CuPN2 (I-42d), Se substituting for N, 1 in 20; mTASK; net spin magnetic moment per cell: 1 μB; largest atomic spin magnetic moment: 0.215 μB
AlFe₉Ga₂ (P3̄m1); r2SCAN meta-GGA; ΔEf: -0.14 eV/atom
K2PtAs2 (Cmcm), (100) surface, 9.5 Å film; r2SCAN meta-GGA; specific surface energy: 0.38 J/m^2
D019 Ir₃Mo; optB88-vdW (remark: doubtful: it includes the strain energy of another functional's geometry); ΔEf: -0.34 eV/atom
CaCoGe₂Mn(100) surface (I4̄m2), 3.9 Å film; DFT-LDA (remark: doubtful: it includes the strain energy of another functional's geometry); specific surface energy: 1.61 J/m^2
CoNiPt₂ (I4/mmm); PET-OMat-S (machine-learned potential); C44: 115.4 GPa; Poisson's ratio (Voigt–Reuss–Hill average): 0.287; polycrystalline longitudinal elastic wave velocity vl: 4.466 km/s; polycrystalline shear wave velocity: 2.441 km/s; Debye temperature from elastic constants: 341.4 K
Pd₂Si₂Sr(100) surface (I4/mmm), 8.5 Å film; HSEsol; computed E_gap: 0.00 eV
Cd₄S₄SeZn(112̄0) surface (R3m), 8.2 Å film; sX-LDA (remark: doubtful: it includes the strain energy of another functional's geometry); specific surface energy: 0.51 J/m^2
AsP₂Ta₃(112̄0) surface (P6̄m2), 6.6 Å film; r²SCAN+SOC (remark: doubtful); work function φ: 4.52 eV
Ag2Al6AsP3Te4 (Fmm2); GGA-PBEsol; computed E_gap: 0.53 eV
Zn4B6O13 (I-43m), Se substituting for O (4-fold site), 7.69% Se; HSE12; computed largest spacing between adjacent energy levels near the Fermi level: 6.639 eV; computed energy gap between occupied and unoccupied states: 6.639 eV; vs experiment: undoped Zn4B6O13 (I-43m): band gap 5.82 eV (powder, absorption spectroscopy)
AgInBi (Immm), (001) surface, 17.6 Å film; PET-OMAD-S (machine-learned potential); specific surface energy: 0.74 J/m^2
C₂Y₃(112̄0) surface (R3̄m), 9.0 Å film; DFT-LDA (remark: doubtful: it includes the strain energy of another functional's geometry); specific surface energy: 1.62 J/m^2
Sn3SiGe4 (Amm2), neutral Ge-on-Si antisite, 32-atom cell, from the pure elements; DFT-LDA (remark: doubtful: it includes the strain energy of another functional's geometry); E_form: -0.24 eV
CuInTe2 (I-42d), W substituting for In, 10% W; mBEEF; computed energy gap between occupied and unoccupied states: 0.115 eV
CaPt3B (P-6m2), neutral Ca-on-Pt antisite, 30-atom cell, from the pure elements; SevenNet-0 (machine-learned potential); E_form: 0.28 eV
InMg₇ (P6̄m2), Sn_Mg defect (site 2 of 3), 1.59% Sn; r2SCAN meta-GGA; lattice parameter a: 6.298 Å; cell parameter along the c axis: 5.257 Å; average bond length at the dopant site (12 nearest neighbors): 3.193 Å; ΔV_atom/V_atom: 0.253 %
cobalt phosphoselenide(100) surface (P2₁/c), 11.1 Å film; HISS; computed E_gap: 1.30 eV
In₂Ni₉Sc (C2/m), Ga_In defect, 1 in 6; HSE06 hybrid DFT (remark: doubtful: the cell isn't fully relaxed); density of states N(E) averaged over approximately EF ± 0.4 eV: 0.335 states/eV per atom; spin polarization around the Fermi energy: -12.63 %; net spin magnetic moment per cell: 18.72 μB; largest atomic spin magnetic moment: 0.890 μB
M'-type yttrium tantalate, Pb_Ta defect, 1 in 4; HSE06 hybrid DFT; computed largest spacing between adjacent energy levels near the Fermi level: 3.553 eV; computed energy gap between occupied and unoccupied states: 0.340 eV; net spin magnetic moment per cell: 1 μB; largest atomic spin magnetic moment: 0.344 μB; vs experiment: YTaO4 (P2/c): optical gap 5.1 eV (at an unstated temperature, from absorption and luminescence, on a powder)
CoRuSc₂ (P4/mmm); GGA-PBEsol (remark: without LO-TO splitting); highest phonon wavenumber at q = 0 (without LO–TO splitting): 324 cm⁻¹
Co₃Ga₂Y (P6/mmm), neutral V_Y defect (18-fold site), 36-atom cell; r2SCAN meta-GGA (remark: doubtful); net spin magnetic moment per cell: 21.54 μB
Pt3In2 (P63/mmc), Fe substituting for In (site 3 of 3), 1 in 16; HSE06 hybrid DFT; substitution energy: 1.10 eV
CsSc2F7 (Cmmm), Ti substituting for Sc, 1 in 8; r2SCAN meta-GGA; computed largest spacing between adjacent energy levels near the Fermi level: 4.243 eV; computed energy gap between occupied and unoccupied states: 1.109 eV